Computed values

When ordered VS0.8Se1.2 (P3m1, no. 156) (on the lattice of Sn5S4Se6) is calculated with r2SCAN+D3(BJ), the net magnetization is 0.38 μB per atom.

We ran r²SCAN on YUBi2 (P4/mmm, no. 123) and found that its net magnetization is 0.73 μB per atom.

When FeCo5Ga2 (I4/mmm) (+2% uniaxial strain along [100], other dimensions held) is calculated with PBEsol, the net magnetization is 1.16 μB per atom.

When CrCoGe (P-62m, no. 189) is calculated with r²SCAN (remark: doubtful: it relaxed to a cell whose proportions differ from the given one's by over 8%), the net magnetization is 1.39 μB per atom.

When Ca2FeMoO6 (P4/mmm) (on the lattice of Sr2FeMoO6) is calculated with TASK, the net magnetization is 0.54 μB per atom. As measured, unstrained Ca2FeMoO6 (monoclinic double perovskite, P21/c) has a saturation moment per atom of 0.37 μB (ceramic, SQUID magnetometry).

When MnHfF6 (R-3) is calculated with PBEsol+SOC, the net magnetization is 0.62 μB per atom.

When MgMnO2 (P21/m, no. 11) (+1.5% shear strain between [100] and [010]) is calculated with r²SCAN, the net magnetization is 0.00 μB per atom.

When BaNiO2 (P3121, no. 152) (spins parallel) is calculated with PBEsol+U, the net magnetization is 0.50 μB per atom.

When Ba2NbMoO6 (Fm-3m, no. 225) is calculated with PBEsol (remark: not the ground state), the net magnetization is 0.04 μB per atom.

We ran r²SCAN on UPdZn (P-62m, no. 189) (remark: not the ground state) and found that its net magnetization is 0.88 μB per atom.

We ran LDA on Ag2MoBr6 (R-3, no. 148) (+1% uniaxial strain along [11-20], other dimensions held) and found that its net magnetization is 0.22 μB per atom.

When D019 Fe3Sn (P63/mmc) is calculated with r²SCAN, the net magnetization is 1.99 μB per atom. In experiments on it, the saturation moment per atom is 1.7 μB (single crystal, 2 K, SQUID magnetometry).

When La2Fe2O3S2 (I4/mmm, no. 139) (-2.4% uniaxial strain along [110]) is calculated with r²SCAN, the net magnetization is 0.89 μB per atom.

We ran N12 on AgFeClBr3 (P1, no. 1) and found that its net magnetization is 0.00 μB per atom.

When L12 Fe3Pt (Pm-3m) is calculated with r²SCAN, the net magnetization is 2.32 μB per atom. Experimentally, Fe3Pt (Pm-3m) has a saturation moment per atom of 2.24 μB (Cu3Au type, 0 K, ordered state).

When Tl2NiSnTe4 (I-42m, no. 121) is calculated with Hartree-Fock, the net magnetization is 0.00 μB per atom.